Computed values

Calculations on OsAl2 (I4/mmm) with DFT (r2SCAN) yield a volume of 13.8 Å³/atom. Calculations on SrCoRuO5 (P21/c) with hybrid DFT (HSE06) yield a volume of 12.4 Å³/atom. Calculations on lizardite (Mg₃Si₂O₅(OH)₄) (P31m) with DFT (r2SCAN) yield a volume of 9.9 Å³/atom. Experimentally, it has a volume of 9.95 Å³/atom (diffraction). Calculations on Zn3Al2Te6 (R3) with DFT (r2SCAN) yield a volume of 30.4 Å³/atom. With r²SCAN+U, we obtain for LiNi2O4 (Imma) a volume of 9.2 Å³/atom. With DFT (r2SCAN), we obtain for Ba2Ta2O7 (Fd-3m) a volume of 14.7 Å³/atom. With hybrid DFT (HSE06), we obtain for LaCoO₃ (C2/c) a volume of 11.3 Å³/atom. When it is measured, the volume is 11.11 Å³/atom (diffraction). Calculations on Ba₂Pb₂CuFeO₆ (Pnc2) with r²SCAN+U yield a volume of 16.9 Å³/atom.